orthorhombic CsTaN$_{2}$ in Pnma; PBE; V/N 21.9 Å³/atom
antifluorite disilver telluride; r2SCAN+rVV10; formation energy per atom -0.02 eV per atom [experiment: Ag2Te (P21/c): formation enthalpy -36 kJ/mol, or -0.124 eV/atom (298.15 K)]
orthorhombic potassium ferrate(V) in Pnma; r2SCAN+U; density ρ 2.90 g/cc; ΔE vs. competing phases 14 meV per atom
hexagonal CuTaS$_{2}$ in P6$_{3}$mc; r²SCAN; V/N 16.2 Å³/atom
tetragonal argentic oxide in P4$_{2}$/mmc; r²SCAN; V/N 14.5 Å³/atom [experiment: AgO (C2/c): volume 13.31 Å³/atom (diffraction)]
hexagonal Bi$_{3}$Te$_{3}$BrCl$_{2}$ in P6$_{3}$cm; r2SCAN+rVV10; V/N 33.9 Å³/atom
hexagonal Ba$_{4}$Pa$_{2}$O$_{9}$ in P6$_{3}$/mmc; r²SCAN; V/N 20.3 Å³/atom
monoclinic NaCuFe$_{2}$Se$_{4}$ in Cm; r²SCAN; density ρ 4.34 g/cc; cohesion energy 3.62 eV per atom
orthorhombic ordered Ba$_{0.25}$Sr$_{0.75}$O$_{2}$ in Cmmm; HSE06; calculated E$_{g}$ 4.38 eV
rhombohedral Li$_{3}$Ta$_{3}$Se$_{4}$S$_{2}$ in R3m; r²SCAN; shear modulus of elasticity 55.9 GPa; modulus of elasticity in tension 136 GPa
FeVO3 in R-3; HSE06; net spin moment 0.60 μB per atom [experiment: FeVO3 (phase not stated): saturation moment per atom 0.03 μB (4.2 K, at 11 kG, weak net moment, vibrating coil magnetometer)]
EuTaO4 in I41/a; r²SCAN (remark: the magnetic order is undecided); FM stabilisation energy against the most favourable competing order 0.0 meV per magnetic atom